Simulation summary

| Compound | Space group | System | Method | Remark | Result | expt. |
|---|---|---|---|---|---|---|
| Ni2InSb | No. 31 | (100) surface plane, thickness t = 3.8 Å | r²SCAN | - | work function Φ 4.40 eV | - |
| Ca2NI | No. 166 | (11-20) surface plane, thickness t = 7.5 Å | GGA-PBEsol | - | theoretical E_gap 1.39 eV | - |
| Ti8V2C3N3 | No. 156 | - | GGA-PBE | - | mean density of states in a window of roughly ±0.4 eV centred on E_F 0.650 states/eV per atom | - |
| Cs3K9Zn2Se8 | No. 8 | - | GGA-PBE | - | crystal density 3.205 g/cm3; mean NN distance 3.002 Å; a 17.64 Å; b-axis length 10.83 Å; c-axis lattice parameter 8.204 Å; ∠(a, c) of the conventional cell 90.86 ° | - |
| In2Ga2AlAs5 | No. 160 | (11-20) surface plane, thickness t = 6.3 Å | GGA-PBE | - | IP 5.06 eV | - |
| β-Si3N4 | P63/m | - | LDA | - | theoretical E_gap 3.99 eV | Si3N4 (amorphous): band gap = 5.0 eV (approximate value) |
| TiCoSi | No. 189 | - | SCAN | doubtful: a missing or small moment may come from starting with too little spin, or none | mean density of states in a window of roughly ±0.4 eV centred on E_F 0.648 states/eV per atom | - |
| BeFeCo2 | No. 225 | - | r²SCAN | - | theoretical E_gap 0.00 eV | - |
| AgInS2 | No. 33 | - | r2SCAN+rVV10 | - | atomic volume 24.3 A^3/atom | volume = 24.22 Å³/atom (diffraction) |
| WMoN2 | P63/mmc | Sb substituting for W, 12.5% Sb | r2SCAN+rVV10 | - | mean density of states in a window of roughly ±0.4 eV centred on E_F 0.391 states/eV per atom | - |
| NiGa2S4 | No. 164 | 2D sheet, 1 monolayer | PBE+D2 | not the ground state; doubtful | work function Φ 4.39 eV | - |
| Ti2AlC MAX phase | No. 194 | (11-20) surface plane, thickness t = 6.1 Å | GGA-PBEsol | - | work function Φ 3.39 eV | - |
| ZnO | F-43m | neutral Zn vacancy, 32-atom cell, Zn-rich | PW91 | doubtful: it includes the strain energy of another functional's geometry | formation energy E_f 5.80 eV | - |
| Hf2N2O | No. 12 | - | GGA-PBEsol | - | E_form -2.23 eV per atom | - |
| Sn2AsBr | No. 31 | - | rev-vdW-DF2 | doubtful: the gap is so narrow that the bands may be inverted | orientationally averaged effective hole mass (harmonic average) 0.316 m_e | - |
| W2MoSi6 | No. 21 | neutral missing W atom, 36-atom supercell, referenced to the pure elements | GGA-PBE | doubtful: it includes the strain energy of another functional's geometry | formation energy E_f 2.06 eV | - |